Calculated properties

| compound | symmetry | theory | remark | formation energy per atom [eV atom⁻¹] | observed |
|---|---|---|---|---|---|
| IrRu3O8 | Cmmm | GGA-PBE | - | -1.0 | - |
| NbS4W | P-6m2 | GGA-PBEsol | doubtful: it includes the strain energy of another functional's geometry | -1.0 | - |
| Cu2PbS4Zn | I-42m | r2SCAN+D3(BJ) | doubtful: it includes the strain energy of another functional's geometry | -0.5 | - |
| NbTi3Si4 | Pmmm | r2SCAN+D3(BJ) | - | -0.5 | - |
| Cs4Mn3ZnF12 | R-3m | PBE+U | - | -2.9 | - |
| GeHf3O8 | Cmmm | r²SCAN | - | -3.1 | - |
| Cl4Ge3P4Zn3 | Imm2 | GGA-PBEsol | doubtful: it includes the strain energy of another functional's geometry | -0.2 | - |
| PtPb2 | P31m | SevenNet-0 (machine-learned potential) | - | -0.2 | - |
| CoLa2MnSi2 | P-4m2 | GGA-PBEsol | - | -0.6 | - |
| Si4TaV | Amm2 | PET-OMAD-S (machine-learned potential) | - | -0.4 | - |
| NbSi6C7 | R3m | revPBE | doubtful: it includes the strain energy of another functional's geometry | -0.1 | - |
| Cd3Hg3Se2Te4 | P3m1 | GGA-PBE | - | -0.3 | - |
| InO4Ta | P-4m2 | GGA-PBE | doubtful: it includes the strain energy of another functional's geometry | -2.2 | - |
| Zn3SeTe2 | P3m1 | GGA-PBE | - | -0.5 | - |
| alpha-CdSO4 | Pmn21 | MS2 | doubtful: it includes the strain energy of another functional's geometry | -1.5 | formation enthalpy -935 kJ/mol, or -1.62 eV/atom (298 K) |
| NaO4Re | I41/amd | MACE-MPA-0 (machine-learned potential) | - | -2.0 | NaO4Re (I41/a): formation enthalpy -1057 kJ/mol (evaluated thermochemical data) |